First-principles data

With r²SCAN+rVV10, we obtain for zinc-blende cadmium sulphide an average volume per atom of 25.0 Å^3/atom. As measured, it has a volume of 24.81 Å³/atom (diffraction).
Calculations on Na2VO3 (Cmc21) with r²SCAN+U yield an average volume per atom of 13.8 Å^3/atom.
With r2SCAN, we obtain for Si5C4 (I41/amd) (no spin) an average volume per atom of 11.1 Å^3/atom.
Calculations on NdTiNbO6 (Pna21) with r²SCANh yield an average volume per atom of 12.2 Å^3/atom.
Calculations on Mg2CdV2O8 (Cmce) with r2SCAN yield an average volume per atom of 11.8 Å^3/atom.
Calculations on anti-Th3P4-type Pr4As3 with r²SCAN+rVV10 yield an average volume per atom of 26.6 Å^3/atom.
Calculations on ScPtP (Pnma) with r2SCAN yield an average volume per atom of 15.8 Å^3/atom.
With r²SCAN+U, we obtain for FeIn3O6 (Ia-3) an average volume per atom of 12.4 Å^3/atom.